| compound | space group | theory | V/N [Å³ per atom] | expt. |
|---|---|---|---|---|
| KF | Fm-3m | PET-MAD-S 1.6+D3(BJ) (machine-learned potential) | 18.5 | volume = 19.11 Å³/atom (diffraction) |
| Rh | No. 225 | PBEsol | 13.5 | volume = 13.75 Å³/atom (diffraction) |
| 2H-WSSe | - | SevenNet-0+D3(BJ) (machine-learned potential) | 18.5 | - |
| SnCdAsP | No. 24 | PBE+D3 | 26.9 | - |
| Ga4SbAs3 | No. 215 | MACE-MPA-0 (machine-learned potential) | 25.1 | - |
| MgO | No. 136 | PW91 | 12.9 | MgO (Fm-3m): volume = 9.44 Å³/atom (diffraction) |
| Nb2TaN3 | No. 155 | PET-OMAD-S (machine-learned potential) | 10.7 | - |
| NbTiCN | No. 119 | LDA | 10.1 | - |
| B2 CdSr | - | SevenNet-0 (machine-learned potential) | 34.0 | volume = 32.07 Å³/atom (diffraction) |
| Nb2CN | No. 123 | PBEsol | 10.7 | - |
| ZnMgAl4O8 | No. 216 | rigid-ion Morse (force field) | 9.4 | - |
| Au | Im-3m | EAM (force field) | 17.3 | Au (Fm-3m): volume = 16.88 Å³/atom (293 K, diffraction) |
| zinc-blende GaP | No. 216 | rSCAN | 20.5 | volume = 20.24 Å³/atom (diffraction) |
| C5Si3 | No. 156 | GFN1-xTB (tight binding) | 9.9 | - |
| NaCl-type RbH | - | optB86b-vdW | 26.2 | volume = 27.35 Å³/atom (298 K, diffraction) |
| Sc2YN3 | No. 71 | SevenNet-0 (machine-learned potential) | 12.6 | - |